According to WC, Mn (Fm-3m) (pressure: 6 GPa) has a density of states within about 0.2 eV of the Fermi energy of 1.392 states/eV per atom and a mean Fermi speed of 4.255 10⁵ m/s. At the GGA-PBE level, GdYV2O8 (I-4m2) shows an average volume per atom of 13.8 Å^3/atom. As measured, unstrained ZrN (Fm-3m) has a volume of 11.99 Å³/atom (diffraction). According to PET-OMAD-S (machine-learned potential), rock-salt ZrN (Fm-3m) (+1% biaxial strain in the (001) plane) has an average volume per atom of 12.0 Å^3/atom. According to DFT-LDA, TiCu (P4/mmm) (remark: doubtful: it includes the strain energy of another functional's geometry) has an energy per atom referenced to the C2/m structure of -67.76 meV atom⁻¹. According to GGA-PBE, SnAs (Fm-3m) (at the lattice parameters of SnSb) has a density of states within about 0.2 eV of the Fermi energy of 0.479 states/eV per atom and a mean Fermi speed of 11.17 10⁵ m/s. According to MACE-MPA-0 (machine-learned potential), GaAlPSb (R3m) has an average volume per atom of 25.2 Å^3/atom. At the GGA-PBE level, ordered AlP₀.₅Sb₀.₅ (P-4m2) (-2.4% strain applied along the [100] axis) shows an average volume per atom of 24.8 Å^3/atom. As measured, Co (P63/mmc) has a volume of 11.08 Å³/atom (diffraction). At the DFT-LDA level, hcp Co (P6₃/mmc) shows an average volume per atom of 10.0 Å^3/atom. When YMnO3 (hexagonal, P63cm) is measured, the saturation moment per atom is 0.04 μB (in a saturating field, average per Mn over oxygen-deficient strained film on Al2O3 with coexisting ferromagnetic and antiferromagnetic regions, SQUID magnetometry). According to GGA-PBE, YMnO₃ (R-3c) (at the lattice parameters of LaMnO₃) has a total magnetic moment per atom of 0.80 μB per atom. Experimentally, BP (F-43m) has a volume of 11.77 Å³/atom (diffraction). According to PET-MAD-S 1.6 (machine-learned potential), zinc-blende BP (F-43m) has an average volume per atom of 11.7 Å^3/atom. According to DFT-LDA, ordered Hg₀.₅Zn₀.₅S₀.₅Se₀.₅ (R3m) (+1% biaxial strain parallel to (0001)) (remark: without LO-TO splitting) has a highest phonon wavenumber at q = 0 (without LO–TO splitting) of 277 cm-1. According to r²SCAN, Mg2SSe (P-4m2) (+3.6% biaxial strain in the (001) plane, other dimensions held) has a calculated bandgap energy of 3.24 eV. In experiments on NiFe (alloy, Fm-3m), the saturation moment per atom is 1.64 μB (magnetic induction). According to GGA-PBE, NiFe (Pm-3m) has a total magnetic moment per atom of 1.76 μB per atom. According to GGA-PBE, NbNi3 (Pm-3m) has a bulk modulus K of 201 GPa. At the GGA-PBE level, TaNbTiVO8 (Cm) shows a total magnetic moment per atom of 0.20 μB per atom. At the GGA-PBEsol level, MnFe2Pd2Ni7 (P4mm) shows a calculated bandgap energy of 0.00 eV.